Measurements on CrSb2 (Pnnm) find a volume of 22.59 Å³/atom (diffraction). DFT (PBE) gives CuAl2-type chromium diantimonide in I4/mcm, #140 (magnetic moments reversed on every other (001) plane) a volume of 21.4 Å³ per atom.

DFT (PBEsol) predicts that Ni₃Pd₂Co in C2, #5 has a density of states within about 0.2 eV of the Fermi level of 1.417 states/eV per atom, a spin polarisation near the Fermi level of -78.17 % and a largest spin moment on one atom of 1.921 μB.

Experimentally, unstrained SiC (24-layer polytype, R3m) has a volume of 10.37 Å³/atom (diffraction). PBEsol+D3(BJ) gives 4H-SiC in P63mc (-0.8% biaxial strain in the (0001) plane) a volume of 10.2 Å³ per atom.

PBEsol+D3(BJ) gives Hg₂CdS₃ in Cm, #8 a volume of 24.2 Å³ per atom.

r²SCAN+D3(BJ) gives PtHfS₄ in P2/m, #10 (under biaxial strain of +1.5% in the (100) plane) a lattice constant a of 5.708 Å, a lattice constant b of 3.648 Å, a lattice constant c of 6.034 Å, a density of 6.635 g/cm³, a mean distance to the nearest neighbour of 2.446 Å and a shortest distance from S to its first shell of neighbours of 2.421 Å.

DFT (PBE) predicts that CdSc₃C in Pm3̄m, #221 has a bulk modulus of 92 GPa.

As measured, InNi3N (Pm-3m) has a = 3.845 Å (powder diffraction). DFT (PBEsol) gives antiperovskite InNi₃N a mean distance to the nearest neighbour of 2.068 Å, a lattice constant a of 3.819 Å and a mean distance from the Ni site to its 2 nearest neighbours of 1.910 Å.

PET-MAD-S 1.6 (machine-learned potential) predicts that Pb₅SnSi₂ in P3m1, #156 has a volume of 35.0 Å³ per atom.

PBE+D3(BJ) gives PtNiO4 in C2/m (-1% biaxial strain in the (100) plane) a longest distance from O to its first shell of neighbours of 2.017 Å and a strain normal to the (100) plane of 0.915 %.

DFT (PBEsol) predicts that InLi₂La in Fm3̄m, #225 has a lowest optical phonon at the zone centre (negative if imaginary) of 93.70 cm⁻¹.

PBE+D3(BJ) gives Ga₄Te₂SeS in Cm, #8 a formation energy of -0.45 eV per atom.

DFT (r2SCAN) predicts that A15 IrNb₃ (under biaxial strain of -1.2% in the (001) plane) (remark: doubtful: the k-mesh, or the interpolation on it, may be too coarse) has a density of states within about 0.2 eV of the Fermi level of 0.580 states/eV per atom.